Simulation summary

r2SCAN meta-GGA gives hexagonal ZrMnP (P-62m) a magnetic moment per atom of 0.00 μB/atom. Experimentally, ZrMnP (orthorhombic TiNiSi-type, Pnma) has a saturation moment per atom of 0.6333 μB (single crystal, 50 K, magnetometry).